Computed values

HSE06+D3 gives C4H9N (space group P21/c, #14) a shortest N nearest-neighbour distance of 1.026 Å and a maximum distance from N to its first-shell neighbors of 1.026 Å. N12 gives V3W2C2N3 (space group R3m, #160) a theoretical energy gap of 0.00 eV. HLE17 predicts that C2H6Cl5TaTe (space group Cmc21, #36) (remark: doubtful) has an electron effective mass m* of 8.29 m₀. LDA predicts that MgAg2F12 (space group P-4m2, #115) has an electron effective mass m* of 0.77 m₀. GGA-PBEsol predicts that Co5Ga (space group Cmmm) (spins ferromagnetic) has an E_form of -0.07 eV/atom. r²SCAN gives RbLiHgTe2 (space group I-4m2, #119) (remark: doubtful) an average ε_∞ of 6.659 and a n_avg (long-wavelength limit, mean over directions) of 2.580. r²SCAN predicts that La5CSe4 (space group I4) has an elastic tensor component C33 of 147.9 GPa, an elastic tensor component C44 of 27.37 GPa, a ν_H of 0.269, a v_L (polycrystal) of 4.438 km s⁻¹, a transverse wave speed c_T in a polycrystalline solid of 2.495 km s⁻¹ and an elastic Debye temperature θ_D of 274.9 K. LDA predicts that C12H6N2O2S (space group P21/c, #14) (at 2 GPa) (remark: doubtful: the result may have an error that comes from the set-up or the analysis) has a hole effective mass (harmonic mean over directions) of 2.679 m₀. r2SCAN+rVV10 predicts that C12H12Cl12 (space group P-1, #2) has a hole effective mass (harmonic mean over directions) of 3.284 m₀. vdW-DF2 predicts that Si9C7 (space group R3m, #160) (remark: doubtful) has a density of states within about 0.4 eV of the Fermi energy of 0.218 states/eV per atom. PBEsol+DMFT predicts that AgCuO2 (space group P21/c) (+5.4% shear strain between [100] and [010]) has a largest local d moment surviving at long times in the paramagnet of 0.095 μ_B, an instantaneous d-shell moment (maximum over sites) of 0.805 μ_B and a quasiparticle mass enhancement 1/Z of 1.116. r2SCAN+D3(BJ) predicts that W2MoReSe8 (space group Imm2, #44) ((010) in-plane biaxial strain of +1%) has a theoretical energy gap of 0.00 eV. rVV10 gives UBiTe (space group P4/nmm, #129) ((001) in-plane biaxial strain of +3%) a volume of 32.9 Å3/atom. r²SCAN gives Hf3TiO8 (space group R-3m, #166) (at 12 GPa) a hole effective mass (harmonic mean over directions) of 0.737 m₀. GGA-PBEsol gives Co (space group Fm-3m) (-2% uniaxial strain along [001]) a density of states within about 0.2 eV of the Fermi energy of 1.131 states/eV per atom, a ⟨v_F⟩ of 3.766 10⁵ m/s, a spin polarization near the Fermi level of -73.67 %, a largest on-site spin moment of 1.690 μ_B, an E(ε) − E(0) of 2.324 meV/atom and a uniaxial stress (tension positive) of -3.345 GPa. When Co (cubic close-packed (fcc), nanocrystalline, Fm-3m) is measured, the ordered moment is 1.8 μB (film, 21.6 nm, for Co, 300 K, SQUID magnetometry). MACE-MPA-0 (machine-learned potential) gives Mg2Be2ZnTe5 (space group R3m, #160) (at 2 GPa) a volume of 22.0 Å3/atom.